A-type Dy2O3, temperature: 300 by r2SCAN meta-GGA -> lattice contribution to the thermal conductivity at 300 K, maximized over direction (Boltzmann equation, r2SCAN functional) 5.96 W m-1 K-1, isotopically pure average lattice thermal conductivity at 300 K (r2SCAN, BTE) 5.86 W m-1 K-1, r2SCAN BTE 4ph share of heat-carrying phonon scattering at T = 300 K 13.0 %, thermal-conductivity-weighted median phonon mean free path at 300 K from r2SCAN BTE calculations 15.5 nm, κ_ph,a (300 K, r2SCAN BTE) 5.96 W m-1 K-1, κ_L along b at 300 K (r2SCAN, phonon BTE) 5.96 W m-1 K-1
C6Ta5Ti in C2/m by r2SCAN meta-GGA -> shear modulus 230 GPa, modulus of elasticity in tension 560 GPa; vs measured: C6Ta5Ti (alloy, Fm-3m): Young's modulus = 544 GPa
(10-11) BiRh3Sn2 surface in P-62m by r2SCAN meta-GGA -> E_vac − E_F 4.6 eV
HfTi2O6 in Pbcn, (010) surface by r2SCAN meta-GGA -> ionization potential 7.4 eV
Mg3MoO6 in R3 by r²SCAN, quasi-harmonic to first order -> mean linear thermal expansion coefficient at 300 K from r2SCAN 9.6 ×10⁻⁶ K⁻¹, average linear thermal expansion coefficient from 300 to 1000 K calculated with r2SCAN 11.4 ×10⁻⁶ K⁻¹, mode-averaged Grüneisen parameter at 300 K calculated with the r²SCAN functional 1.42, constant-volume thermal pressure coefficient at 300 K from the r2SCAN functional 4.12 MPa/K
CuN4Sc4 in I4/mmm by r2SCAN meta-GGA -> average volume per atom 12 Å3/atom
orthorhombic CuO6Ta2 in Pmmm by r²SCAN+U -> magnetic moment 0.1 μB/atom
Ba2Na2O in P63/mmc by r2SCAN meta-GGA -> formation energy from the elements -1.1 eV/atom
Au3PrTl2 in P63/mmc by DFT (PBEsol) (remark: 4f moments left out) -> magnetic moment 0.0 μB/atom
MnP-type GeRh by r2SCAN meta-GGA -> calculated density 9.65 g/cc, decomposition energy ΔE_d (compound minus competing phases) -58 meV/atom, cohesion energy 5.22 eV/atom, density of states at the Fermi energy 0.46 per eV per atom; vs measured: density = 9.7 g/cm³ (experimental, not X-ray)
O14S4Te in P21/c by r²SCAN+rVV10 -> average volume per atom 13 Å3/atom
B4HfZr in P6/mmm, spin-orbit: if heavy by Ziman's formula (on r²SCAN's electron-phonon coupling, with PBEsol's spin-orbit correction) -> temperature coefficient of the phonon-limited resistivity at 300 K (r2SCAN, with any spin-orbit correction) 0.511 % per K